Computed values

hybrid DFT (HSE06) gives Y3Sb2Te in P-3m1 a calculated E$_{gap}$ of 0.0 eV.
PBE0 gives CsSe3 in P-1 a calculated E$_{g}$ (direct) of 2.543 eV.
r²SCAN+rVV10 predicts that cubic perovskite lead metastannate has a threshold energy for strong absorption (10 per micrometer) of 3.900 eV, a 589 nm reflectivity of 17.38 %, an optical constant n at 589 nm of 2.430, an extinction coefficient κ (λ = 589 nm) of 0.000, an optical constant n at 193 nm of 2.127 and an extinction coefficient κ (λ = 193 nm) of 1.851.
DFT (PBEsol) gives intermetallic HfTiNi in Pnma a V/N of 16 Å³ per atom.
DFT (PBEsol) gives the rubidium sodium gold antimonide Rb$_{3}$NaAu$_{2}$Sb$_{2}$ in Pm a frequency of the lowest Γ-point optical mode (negative values denote imaginary frequencies) of 29.73 1/cm.
DFT (PBEsol) gives TlSbF$_{8}$ in Amm2 an optical transition energy (median) of 8.736 eV.
DFT (PBEsol) gives the zirconium niobium vanadium nitride ZrNb$_{2}$VN$_{4}$ in P2/m (moments aligned ferromagnetically) a formation energy per atom of -1.4 eV/atom.
Experiment gives PtGe (Pnma) a volume of 16.08 Å³/atom (diffraction). MACE-MPA-0 (machine-learned potential) predicts that platinum monogermanide in P6$_{3}$/mmc has a V/N of 18 Å³ per atom.
DFT-LDA predicts that the gallium aluminum telluride GaAlTe$_{2}$ in P$\bar{6}$m2 has a formation energy per atom of -0.3 eV/atom.
rVV10 predicts that xenon tetrafluoride in I4/m has a m$_{h}$* (harmonic average over directions) of 2.846 m0, a modulus of rigidity (Hill average) of 9.59 GPa, a Young's modulus E in the Hill approximation of 24.54 GPa, an elastic modulus C$_{11}$ of 45.95 GPa and an elastic modulus C$_{12}$ of 12.30 GPa.
DFT (r2SCAN) predicts that the terbium platinum phosphide TbPtP in F$\bar{4}$3m has a density of states within about 0.2 eV of the Fermi energy of 0.009 states/eV per atom, a modulus of rigidity (Hill average) of 7.51 GPa, a Young's modulus E in the Hill approximation of 22.11 GPa, an elastic modulus C$_{11}$ of 163.2 GPa, an elastic modulus C$_{12}$ of 115.8 GPa and an elastic modulus C$_{44}$ of 2.57 GPa.
DFT (PBEsol) predicts that the barium calcium tantalum sulfide Ba$_{2}$CaTaS$_{6}$ in C2/m has a V/N of 25 Å³ per atom.